Task: estimate the LDA result for CuAu-I-type MnPt.
Answer: heat of formation -0.24 eV per atom

In the lab, SrCrO4 (P21/c) shows a = 7.065, b = 7.376, c = 6.741 Å (monazite-type, P21/n setting, powder XRD, on the paper's own axes).
Task: estimate the vdW-DF2 result for monazite-type SrCrO4.
Answer: lattice parameter a 6.923 Å, unit-cell parameter b 7.547 Å, lattice parameter c 8.777 Å and unit-cell angle β 126.62 °

When GeS (Pnma) is measured, the smallest direct gap is 1.7 eV (single crystal, 20 K, photoreflectance).
Q: What does LDA give for alpha-GeS?
A: The calculated direct band gap is 1.03 eV.

Task: estimate the r2SCAN+D4 result for antiferroelectric KCN.
Answer: atomic volume 22.5 Å³/atom

As measured, RbPSe6 (Pca21) has a = 11.776, b = 6.858, c = 11.46 Å (293 K, diffraction, on the paper's own axes).
Q: What does LDA give for RbPSe6 (space group Pca2_1)?
A: The lattice parameter a is 11.529 Å, the unit-cell parameter b is 6.631 Å and the lattice parameter c is 10.955 Å.

Task: estimate the PET-OMat (a learned potential that was trained on PBE), at its own relaxed structure and not DFT's result for cubic Laves phase HoPt2.
Answer: heat of formation -1.12 eV per atom

Measurements on TiBr4 (Pa-3) find a = 11.25 Å (cubic, SnI4 type).
Task: estimate the PBE0 result for TiBr4 (space group Pa-3).
Answer: lattice parameter a 12.397 Å

Q: What does vdW-DF3-opt2 give for nickelphosphide (Ni3P)?
A: The total magnetic moment per atom is 0.00 μB/atom.

Experimentally, CsF (Fm-3m) has a = 6.01 Å (rock-salt, 298 K).
Q: What does vdW-DF3-opt2 give for rock-salt CsF?
A: The lattice parameter a is 5.972 Å.

In the lab, BaWO4 (I41/a) shows a static permittivity of 8.1 (scheelite, ceramic, at microwave frequency).
Q: What does LDA give for scheelite-type BaWO4?
A: The static k value is 9.1.

As measured, CuSe (P63/mmc) has a formation enthalpy of -39.5 kJ/mol (α, 298.15 K, direct synthesis calorimetry).
Q: What does PET-OMat (a learned potential that was trained on PBE), at its own relaxed structure and not DFT's give for hexagonal CuSe?
A: The heat of formation is -0.12 eV per atom.

Q: What does vdW-DF3-opt2 give for cubic perovskite TlMnCl3 (space group Pm-3m)?
A: The atomic volume is 24.3 Å³/atom.

In the lab, Pb5S2I6 (C2/m) shows a volume of 35.26 Å³/atom (diffraction).
Task: estimate the revPBE result for Pb5S2I6 (space group C2/m) (remark: it relaxed far from the starting structure).
Answer: atomic volume 44.7 Å³/atom

Q: What does BLYP give for BaSm2ZnO5 (space group Pnma) (remark: of the electrons alone, at long wavelengths)?
A: The index of refraction is 2.12 and the optical birefringence is 0.0326.

In experiments on Cu2CoSnS4 (I-42m), the volume is 19.63 Å³/atom (diffraction).
Q: What does PBE0 give for stannite Cu2CoSnS4?
A: The atomic volume is 19.9 Å³/atom.

Task: estimate the LC-ωPBE result for Tl4Ta2S11 (space group P-1) (based on the r²SCAN-rVV10 crystal structure).
Answer: calculated direct band gap 6.81 eV

Experimentally, Cs2HgSn3Se8 (P212121) has a = 7.92, b = 12.666, c = 18.538 Å (293 K, diffraction, on the paper's own axes).
Task: estimate the HSEsol result for Cs2HgSn3Se8 (space group P2_12_12_1).
Answer: lattice parameter a 7.967 Å, unit-cell parameter b 12.799 Å and lattice parameter c 18.494 Å

Q: What does HSE06+D3 give for NiSO4·H2O (space group C2/c) (remark: D3 may have made this false)?
A: The calculated direct band gap is 5.72 eV.

Q: What does PBEsol, harmonic, on the crystal relaxed again in that give for orthorhombic Al2W3O12 (remark: without LO-TO splitting)?
A: The highest Γ-point phonon frequency is 1039 1/cm.

Task: estimate the r2SCAN-L result for CeRu4P12 (space group Im-3).
Answer: total magnetic moment per atom 0.00 μB/atom

Q: What does r2SCAN+D3 give for LiZnPO4 (space group Cc)?
A: The heat of formation is -2.35 eV per atom.

Q: What does PET-MAD (a learned potential that was trained on r2SCAN), at its own relaxed structure and not DFT's give for orthorhombic PdGe?
A: The heat of formation is -0.41 eV per atom.

Task: estimate the revPBE result for Ba(N3)2 (space group P21/m).
Answer: calculated band gap Eg 3.88 eV

Measurements on Bi3O4Cl (C2/c) find a band gap of 2.79 eV (powder, indirect).
Task: estimate the B3LYP result for Bi3O4Cl (space group C2/c) (geometry optimized with r2SCAN).
Answer: calculated band gap Eg 4.05 eV

Measurements on Bi2Ga4O9 (Pbam) find a bulk modulus of 102 GPa (synchrotron powder XRD in diamond anvil cell).
Q: What does optB86b-vdW give for Bi2Ga4O9 (space group Pbam)?
A: The B0 is 93 GPa.

When NiTe2 (P-3m1) is measured, the formation enthalpy is -21 kcal/mol, or -0.304 eV/atom (298 K).
Task: estimate the r2SCAN result for melonite (NiTe2).
Answer: heat of formation -0.23 eV per atom

In experiments on CaMoO4 (I41/a), the formation enthalpy is -1546 kJ/mol (298 K, Kubaschewski's thermochemical tables).
Q: What does revPBE give for scheelite-type CaMoO4?
A: The heat of formation is -2.42 eV per atom.

As measured, KBH4 (cubic, Fm-3m) has a formation enthalpy of -227 kJ/mol.
Q: What does PBEsol give for tetragonal KBH4?
A: The heat of formation is -0.40 eV per atom.

Measurements on CaZrO3 (Pnma) find a Young's modulus of 180 GPa (ceramic).
Task: estimate the HSEsol result for lakargiite (CaZrO3).
Answer: shear modulus (isotropic average) 98.2 GPa, orientation-averaged Young's modulus 247 GPa, orientation-averaged Poisson's ratio 0.260, stiffness matrix element C11 327 GPa, stiffness matrix element C12 95.2 GPa and stiffness matrix element C13 125 GPa

Task: estimate the HSE06+D3 result for Cr3B4 (space group Immm) (remark: in its own antiferromagnetic order).
Answer: total magnetic moment per atom 0.00 μB/atom

Task: estimate the r2SCAN0 result for Co3O4 (space group Fd-3m).
Answer: calculated direct band gap 4.78 eV

Experimentally, CuFeO2 (R-3m) has a highest zone-centre phonon of 692.3 cm⁻¹ (rhombohedral delafossite, single crystal, Raman spectroscopy).
Task: estimate the revPBE result for delafossite CuFeO2 (space group R-3m) (remark: without LO-TO splitting).
Answer: highest Γ-point phonon frequency 607 1/cm